Ge7Si (C2/m), +0.5% biaxial strain in the (001) plane by LDA -> volume 21.7 Å³/atom
HfSnO4 (P-3m1), +1% biaxial strain in the (0001) plane by HSE06@PBE -> theoretical band gap 3.45 eV
GeSiO4 (P21), +1.5% biaxial strain in the (001) plane by GLLB-SC -> electron effective mass 0.68 m_e
MoSTe, two-dimensional (2D) nanosheet by PBE -> theoretical band gap 0.99 eV
WMoAl₁₀ intermetallic (P312), uniaxially strained by +0.5% along [11̄00] by PBE -> lattice constant a 4.929 Å, lattice constant c 8.878 Å, density 4.902 g/cm³, mean distance to the nearest neighbour 2.754 Å, shortest distance from Mo to its first shell of neighbours 2.749 Å, longest distance from Mo to its first shell of neighbours 2.852 Å
Ir11Ni (P-6m2) by PET-OMAD-S (machine-learned potential) -> lowest optical phonon at the zone centre (negative if imaginary) 28.50 cm⁻¹
scandium niobium oxide ScNbO₄ (P4̄m2) by r²SCAN+D3(BJ)-ATM -> hole mass (harmonic mean over directions) 1.296 m_e
AlLuO3 (P3m1), on the lattice of ScLuO3 by PBE -> static dielectric constant 21.7 [measured: AlLuO3 (hexagonal): static permittivity 10 (film, accumulation capacitance)]
δ-TiH₂ by PBE -> volume 7.2 Å³/atom [measured: volume 7.25 Å³/atom (diffraction)]
IrRhPd₂ intermetallic (C2/m) by PBEsol -> shortest distance from Pd to its first shell of neighbours 2.697 Å, longest distance from Pd to its first shell of neighbours 2.723 Å
CdSnBr6, sheet by PBE -> electron effective mass 1.46 m_e
Hf₄Al₂CN (P3̄m1) by PBE -> density 10.13 g/cm³, mean distance to the nearest neighbour 2.433 Å, lattice constant a 3.239 Å, lattice constant c 14.32 Å, mean distance from the Hf site to its 3 nearest neighbours 2.257 Å